PBEsol on HSE06 bands + spin-orbit coupling predicts that GeSi2 in P-3m1 (-0.5% biaxial strain in the (0001) plane) (remark: doubtful) has an electron mobility averaged over all directions at room temperature of 1298 cm2/V·s, a mean μe in the strained plane at room temperature of 1282 cm2/V·s, a 300 K electron mobility, perpendicular to the plane of strain of 1330 cm2/V·s, a direction-averaged hole drift mobility at room temperature of 1929 cm2/V·s, an in-plane averaged hole mobility μh (strained plane, T = 300 K) of 2519 cm2/V·s and a hole mobility perpendicular to the strained plane at room temperature of 747.9 cm2/V·s. PBEsol on HSE06 bands + spin-orbit coupling gives half-Heusler RuZrTe (+1.6% uniaxial strain along [111]) an electron mobility averaged over all directions at room temperature of 170.0 cm2/V·s, a μn (∥ stress, 300 K) of 203.4 cm2/V·s, an electron mobility μe at room temperature averaged over directions normal to the stress axis of 153.4 cm2/V·s, a direction-averaged hole drift mobility at room temperature of 134.8 cm2/V·s, a longitudinal hole mobility μh (along the stress, T = 300 K) of 77.10 cm2/V·s and a mean hole mobility transverse to the applied stress at room temperature of 163.6 cm2/V·s. PBEsol on HSE06 bands + spin-orbit coupling gives AlInN2 in Pmn2_1 (+0.8% uniaxial strain along [010]) an electron mobility averaged over all directions at room temperature of 640.1 cm2/V·s, a μn (∥ stress, 300 K) of 768.8 cm2/V·s, an electron mobility μe at room temperature averaged over directions normal to the stress axis of 575.7 cm2/V·s, a direction-averaged hole drift mobility at room temperature of 40.44 cm2/V·s, a longitudinal hole mobility μh (along the stress, T = 300 K) of 8.352 cm2/V·s and a mean hole mobility transverse to the applied stress at room temperature of 56.48 cm2/V·s. PBEsol on HSE06 bands + spin-orbit coupling predicts that Al2PSb in R3m (at 4 GPa) has an electron mobility averaged over all directions at room temperature of 410.2 cm2/V·s, an electron mobility perpendicular to the c axis at room temperature of 426.9 cm2/V·s and a μe along c at room temperature of 377.0 cm2/V·s. PBEsol on HSE06 bands + spin-orbit coupling predicts that rutile SnO2 in P42/mnm (+1.2% uniaxial strain along [001]) has an electron mobility averaged over all directions at room temperature of 393.4 cm2/V·s, a μn (∥ stress, 300 K) of 500.4 cm2/V·s and an electron mobility μe at room temperature averaged over directions normal to the stress axis of 339.9 cm2/V·s. When unstrained SnO2 (P42/mnm) is measured, the electron mobility is 240 cm²/(V s) (approximate). PBEsol on HSE06 bands + spin-orbit coupling gives Al2GaBP4 in Pmm2 an electron mobility averaged over all directions at room temperature of 408.1 cm2/V·s and a direction-averaged hole drift mobility at room temperature of 339.8 cm2/V·s. PBEsol on HSE06 bands + spin-orbit coupling predicts that Mg2CaSe3 in P-3m1 has an electron mobility averaged over all directions at room temperature of 82.14 cm2/V·s, an electron mobility perpendicular to the c axis at room temperature of 77.40 cm2/V·s, a μe along c at room temperature of 91.63 cm2/V·s, a direction-averaged hole drift mobility at room temperature of 33.69 cm2/V·s, a μh,ab (300 K) of 23.57 cm2/V·s and a μh along c at room temperature of 53.92 cm2/V·s. PBEsol on HSE06 bands + spin-orbit coupling gives GaAl3N4 in Cm (-1% biaxial strain in the (001) plane) an electron mobility averaged over all directions at room temperature of 843.8 cm2/V·s, a mean μe in the strained plane at room temperature of 805.2 cm2/V·s, a 300 K electron mobility, perpendicular to the plane of strain of 920.9 cm2/V·s, a direction-averaged hole drift mobility at room temperature of 55.48 cm2/V·s, an in-plane averaged hole mobility μh (strained plane, T = 300 K) of 62.78 cm2/V·s and a hole mobility perpendicular to the strained plane at room temperature of 40.89 cm2/V·s. Experiment gives Al0.75Ga0.25N (alloy, P63mc) an electron mobility of 26 cm²/(V s) (film, doped, 5.6e+18 carriers per cm³, 295 K, Hall mobility, Hall effect).